Ag2 Cd1 S3 Se1 Sn1 (Pc), temperature: 300 by r²SCAN+rVV10 -> largest principal value of the r2SCAN BTE lattice thermal conductivity tensor at 300 K 0.49 W m-1 K-1, r2SCAN-BTE orientationally averaged lattice thermal conductivity at 300 K in the isotopically pure limit 0.46 W m-1 K-1, Γ_4ph/Γ_total of heat-carrying phonons at 300 K (r2SCAN, BTE) 34.5 %, κ-weighted median phonon MFP (r2SCAN, BTE, 300 K) 13.4 nm, κL along a at 300 K (BTE, r2SCAN) 0.49 W m-1 K-1, κ_lat,b (300 K, BTE, r2SCAN) 0.44 W m-1 K-1
magnesium titanium oxide (MgTi2O4) (Cc) by r²SCAN+U (remark: the magnetic order is undecided) -> maximum atomic magnetic moment μ_max 0.71 Bohr magnetons, saturation magnetization 0.32 T, energy advantage of parallel spin alignment over the best alternative arrangement 0.0 meV per magnetic atom
vanadium tungsten oxide (V2WO8) (Cm), (001) slab by r²SCAN (remark: may be polar) -> surface energy 0.28 J/m^2
actinium silver selenide (AcAgSe2) (P2_1/c) by r²SCAN -> shear modulus 24 GPa, E 63 GPa
yttrium bismuth oxide (Y2BiO2) (I4/mmm) by GGA-PBEsol -> ρ 7.08 g/cc, formation energy ΔEcp relative to the most competing phases -80 meV atom⁻¹, N(EF) 0.12 per eV per atom
hafnium gallium nitride (Hf2GaN) (P6_3/mmc), (10-11) slab by r²SCAN+rVV10 -> WF 3.98 eV
Cu3Ga intermetallic (I4/mmm) by r²SCAN with the coupling to phonons -> electronic specific heat coefficient γ calculated with r2SCAN 3.40 mJ/(mol K²)
Ba4 F6 O1 (P4_2/nmc), temperature: 300 by HSE -> κL along the highest-κL direction (BTE, HSE06, 300 K) 3.25 W m-1 K-1, average isotopically pure lattice thermal conductivity at 300 K (BTE, HSE06) 3.09 W m-1 K-1, four-phonon scattering fraction for heat-carrying phonons at 300 K (BTE, HSE06) 6.3 %, Λ at κ_cum/κL = 0.5 (HSE06 phonon BTE, 300 K) 39.5 nm, κL along a at 300 K (HSE06, BTE) 3.25 W m-1 K-1, lattice thermal conductivity along the b axis at 300 K from the Boltzmann transport equation with HSE06 3.25 W m-1 K-1
S4 Se1 Zn5 (I-4), temperature: 300 by r²SCAN -> r2SCAN BTE lattice thermal conductivity along c at 300 K 21.85 W m-1 K-1
Sc2HfN3 (P-3m1) by r²SCAN -> ΔEf -2.15 eV/atom
chalcopyrite copper aluminum disulfide, temperature: 300, grain: 20 by Boltzmann equation in PBEsol -> average lattice thermal conductivity at 300 K from the Boltzmann transport equation (PBEsol) 8.09 W m-1 K-1, smallest principal value of the PBEsol BTE lattice thermal conductivity tensor at 300 K 7.96 W m-1 K-1, ratio of κph in the most conductive direction to that in the least conductive (300 K, Boltzmann equation, PBEsol) 1.05, phonon ⟨Γ/ω⟩ at 300 K (PBEsol, BTE) 2.29 %, interband tunnelling share of κ_lat at 300 K (Boltzmann equation, PBEsol functional) 1.48 %, mean phonon thermal conductivity κph at 300 K and 20 nm grain size from the Boltzmann transport equation with PBEsol force constants 1.46 W m-1 K-1
S1 Se2 Zr2 (C2/m), (001) slab by r²SCAN -> WF 3.34 eV
scandium zirconium antimonide (ScZr2Sb) (Cmcm) by the Boltzmann equation for a metal (r²SCAN, scaled by Ziman's formula, with PBEsol's spin-orbit correction) -> phonon-limited resistivity at 77 K from the Ziman formula (r2SCAN, including any spin-orbit correction) 12.35 μΩ cm
palladium tin arsenide (Pd3Sn2As) (Cmc2_1) by Meep, on r²SCAN -> wire-grid extinction ratio (ER) at λ = 365 nm 26.2 dB, 365 nm transmittance as a wire-grid polarizer 67 %
lithium thallium cadmium selenide (LiTlCdSe3) (Cm) by PBEsol, with HSE06's band energies -> acoustic phonon contribution to electron resistivity (to the nearest 5%) 0.00 %, electron momentum relaxation time 52 fs, mobility of electrons along the most favourable axis, calculated with full matrix elements 540 cm²/Vs, thermopower magnitude at an electron density of 10¹⁸ cm⁻³ from the same model 250 μV/K, HSE06 electron DOS effective mass 0.16 m₀, weighted electron mobility μ(m*_DOS/me)^(3/2) 34 cm²/Vs
Cd1 Ge2 P4 Zn1 (I-4) by r²SCAN -> bulk modulus B 79 GPa
tribarium tungstate (Fm-3m) by r²SCANh -> ΔEf -2.82 eV/atom
beta-chromium phosphate by r²SCAN+U -> volume per atom 10.3 A^3/atom; vs lab value: CrPO4 (Imma): volume = 11.74 Å³/atom (diffraction)
scandium indium selenide (ScInSe3) (Cmc2_1) by r²SCAN+rVV10 -> net spin moment 0.00 μB per atom
CaAg2Al3 intermetallic (P6/mmm) by r²SCAN -> volume per atom 19.2 A^3/atom
B1 Ga3 N4 (Cm), (010) slab by r²SCAN -> ionisation energy 5.63 eV
K1 O6 Te1 V1 (P-31c), (10-12) slab by r²SCAN -> surface energy 0.43 J/m^2
hafnium vanadium oxide (HfVO4) (C2/m) by r²SCAN+U -> ΔEf -3.13 eV/atom
Ca2Zn7Ga (P-4m2) by r²SCAN -> r2SCAN square-wire resistivity ρ (w = 8 nm, T = 300 K, any SOC correction included) 22.7 μΩ cm, r2SCAN Drude scattering time τ of electrons at 300 K, including any SOC correction 7.4 fs, phonon-limited resistivity at 77 K from the Ziman formula (r2SCAN, including any spin-orbit correction) 3.08 μΩ cm, plasma energy ħω_p calculated with r2SCAN, including any SOC shift 6.48 eV, temperature coefficient of the phonon-limited resistivity at 300 K (r2SCAN, with any spin-orbit correction) 0.349 % per K, ratio of worst-direction to best-direction resistivity in r2SCAN, after any SOC correction 1.53